{"compound": "trigonal Sn2S3Se", "space_group": "No. 156", "system": "neutral selenium antisite on the tin site (Se_Sn) (next to 3 S and 3 Se), 24-atom host supercell", "method": "PBE+D3(BJ)", "theoretical largest spacing between adjacent energy levels near the Fermi level [eV]": 0.719, "theoretical electronic gap between occupied and empty levels [eV]": 0.719}
{"compound": "cubic K (001) surface", "space_group": "No. 229", "system": "7.8 Å thick", "measured": "K (Im-3m): mean surface energy = 0.12 J/m²", "method": "LDA", "E_surf [J/m²]": 0.27}
{"compound": "trigonal ScHf2C3", "space_group": "No. 164", "system": "neutral scandium monovacancy (V_Sc), 24-atom supercell, elemental reference states", "method": "PBE", "remark": "doubtful: it includes the strain energy of another functional's geometry", "E_form [eV]": 8.29}
{"compound": "M'-type YTaO4", "measured": "formation enthalpy = -2067 kJ/mol (M' monoclinic, powder, 298 K, oxide melt solution calorimetry with literature oxide enthalpies)", "method": "PBE", "ΔHf [eV atom⁻¹]": -3.25}
{"compound": "fcc Ag (111) surface", "system": "4.8 Å thick", "measured": "Ag (Fm-3m): mean surface energy = 1.13 J/m² (solid-vapor interface)", "method": "EAM (force field)", "E_surf [J/m²]": 0.61}
{"compound": "6H-CdI2", "space_group": "No. 164", "system": "2D slab, 4L", "measured": "CdI2 (P63mc): smallest direct gap = 3.8 eV (at an unstated temperature, by optical reflectivity, on a single crystal)", "method": "HSE06+D3(BJ)", "theoretical direct gap Eg,dir [eV]": 3.338}
{"compound": "calcite-type CoCO3", "system": "neutral oxygen monovacancy (V_O), 40-atom supercell, elemental reference states", "method": "r2SCAN", "remark": "doubtful: it includes the strain energy of another functional's geometry", "E_form [eV]": 5.01}
{"compound": "trigonal MoSi3C4 (11-20) surface", "space_group": "No. 156", "system": "7.8 Å thick", "method": "vdW-DF-C09", "remark": "doubtful: it includes the strain energy of another functional's geometry", "E_surf [J/m²]": 2.82}
{"compound": "monoclinic Ga3AlP2As2", "space_group": "No. 8", "method": "PET-OMAD-S (machine-learned potential)", "ΔHf [eV atom⁻¹]": -0.38}
{"compound": "orthorhombic HfTaTi2O8", "space_group": "No. 35", "method": "MACE-MPA-0 (machine-learned potential)", "volume per atom [Å³/atom]": 11.6}
{"compound": "orthorhombic YInSc4N6", "space_group": "No. 65", "method": "LDA", "unit cell dimension a [Å]": 4.545, "lattice parameter b [Å]": 13.63, "c-axis length [Å]": 4.545}
{"compound": "Bi2Sb2Se3Te3", "space_group": "C2/m", "system": "sheet, 1 layer", "method": "HSE06@PBE", "electron affinity χ [eV]": 4.35}
{"compound": "4H-Ge (0001) surface", "space_group": "No. 194", "system": "H-terminated 20.0 Å slab", "method": "PBEsol", "electron affinity χ [eV]": 4.09}
{"compound": "hexagonal NiCu", "space_group": "No. 187", "method": "PET-OMat-S (machine-learned potential)", "ΔHf [eV atom⁻¹]": 0.03}
{"compound": "hexagonal MoRu", "space_group": "No. 187", "system": "substitutional niobium on the molybdenum site (Nb_Mo), 1 of 18 replaced", "method": "PBEsol", "near-Fermi-level density of states (DOS, window half-width ≈ 0.4 eV) [states/eV per atom]": 0.958}
{"compound": "fcc Pd", "measured": "shear modulus = 48.1 GPa (293 K), Young's modulus = 117 GPa (cold worked), C11 = 227.1 GPa (cubic, single crystal), C12 = 176 GPa (fcc, 298 K), C44 = 71.7 GPa (fcc, 298 K), Poisson's ratio = 0.39 (296 K, annealed)", "method": "WC", "VRH shear modulus G [GPa]": 50.26, "E_VRH [GPa]": 139.4, "elastic stiffness c11 [GPa]": 241.3, "elastic stiffness c12 [GPa]": 188.6, "elastic stiffness c44 [GPa]": 77.31, "Poisson's ratio νH in the Hill approximation": 0.387}
{"compound": "trigonal Se", "system": "neutral hydrogen interstitial (H_i), 27-atom host supercell", "method": "r²SCAN+D4", "theoretical electronic gap between occupied and empty levels [eV]": 0.000}
{"compound": "trigonal PbSbAsO6 (11-20) surface", "space_group": "No. 149", "system": "7.7 Å thick", "method": "PBEsol", "E_surf [J/m²]": 0.93}
{"compound": "rhombohedral In2PAs", "space_group": "No. 160", "system": "neutral indium antisite on the phosphorus site (In_P), biaxial ε∥ = +3% in (0001) ({111} in cubic indices), 28 atoms/cell", "method": "PBEsol", "theoretical electronic gap between occupied and empty levels [eV]": 0.000}
{"compound": "rhombohedral CdCl2", "space_group": "No. 166", "system": "2D slab, 1-layer", "method": "LDA", "electron affinity χ [eV]": 4.44}
{"compound": "SnSi2Ge3", "space_group": "Cm", "method": "PBE", "theoretical E_gap [eV]": 0.19}
{"compound": "orthorhombic Ge2PBr", "space_group": "No. 31", "system": "2D slab, 1-layer", "method": "rSCAN", "electron affinity χ [eV]": 4.32}
{"compound": "Mo4SSe7", "space_group": "P3m1", "method": "r²SCAN+rVV10", "unit cell dimension a [Å]": 3.288, "c-axis length [Å]": 26.02}
{"compound": "cubic TaFe", "space_group": "No. 221", "method": "r²SCAN+rVV10", "remark": "doubtful: it includes the strain energy of another functional's geometry", "enthalpy of mixing ΔH_mix with respect to pure Im-3m tantalum and Im-3m iron [meV per atom]": -61.26}
{"compound": "rhombohedral InGaTe2", "space_group": "No. 166", "method": "PET-MAD-S 1.6 (machine-learned potential)", "volume per atom [Å³/atom]": 27.7}
{"compound": "rhombohedral Ba2CuO2Br", "space_group": "No. 166", "system": "neutral barium monovacancy (V_Ba), 24-atom host supercell", "method": "PBE", "total spin magnetic moment of the cell [μ_B]": 2, "max. atomic spin moment ms [μ_B]": 0.256}
{"compound": "L12 CuPt3", "space_group": "Pm-3m", "system": "neutral Cu-on-Pt antisite, 32-atom cell, Pt-rich", "method": "SevenNet-0 (machine-learned potential)", "E_form [eV]": 0.27}
{"compound": "Hf", "system": "(10-10) slab, approx. thickness 11 Å, Ti instead of the outermost Hf", "method": "PBEsol", "remark": "doubtful", "net magnetic moment μ [μB/atom]": 0.00}
{"compound": "hexagonal ZrMoS4", "space_group": "No. 187", "method": "r2SCAN", "near-Fermi-level density of states (DOS, window half-width ≈ 0.4 eV) [states/eV per atom]": 0.149}
{"compound": "Al5P3N2", "space_group": "R3m", "method": "r2SCAN", "remark": "doubtful: it includes the strain energy of another functional's geometry", "ΔHf [eV atom⁻¹]": -0.75}
{"compound": "CoPtSi2", "space_group": "P21", "system": "(001) surface, 14.4 Å film", "method": "PBEsol", "near-Fermi-level density of states (DOS, window half-width ≈ 0.2 eV) [states/eV per atom]": 0.352}
{"compound": "rutile VO2", "space_group": "P42/mnm", "system": "W substituting for V, 25% W", "method": "LDA", "unit cell dimension a [Å]": 4.622, "c-axis length [Å]": 2.733, "mean dopant–neighbour distance over the 6 closest atoms [Å]": 1.949, "relative change in volume per atom [%]": 4.298}